Crystal  Symmetry  System  Method  Theoretical electronic band gap [eV]  experiment
orthorhombic NbV  #65  +2.4% biaxial strain in (010), no Poisson relaxation  DFT (PBE)  0.00  -
8H-SiC  -  uniaxial [11-20] strain of -0.75%  optB88-vdW  1.85  unstrained SiC (8H, P63mc): band gap = 2.86 eV (indirect, exciton gap)
tetragonal CaMnSO2  #123  pressure: 4 GPa  DFT-LDA  0.00  -
rhombohedral BiAlO3  #160  (0001) in-plane biaxial strain of +0.5%  HSE06@PBE  4.02  -
trigonal K2PdC2  #164  -  DFT (PBE)  1.40  optical gap = 2.55 eV (at the absorption edge's inflection point, at an unstated temperature, by diffuse reflectance, on a powder)
trigonal TiMoN2  #164  (0001) in-plane biaxial strain of +1.5%  DFT (PBE)  0.00  -
tetragonal TiSi3C4  #115  -  DFT (PBEsol)  0.97  -
calcite-type GaBO3  R-3c  -  HSE06@PBE  6.04  -
K2NiF4-type Ba2RuO4  I4/mmm  -2% uniaxial strain along [100]  DFT (PBEsol)  0.00  -
3R-MoSSe  R3m  +2% uniaxial strain along [11-20], other dimensions held  GFN1-xTB (tight binding)  0.92  MoSSe (Janus 1H monolayer, P3m1): optical gap = 1.75 eV (monolayer, 77 K, photoluminescence)
Hg2STe  R-3m  at 3 GPa  AM05  0.00  -
jadeite (NaAlSi2O6)  #15  (001) in-plane biaxial strain of +0.75%  PBE+D3  5.47  -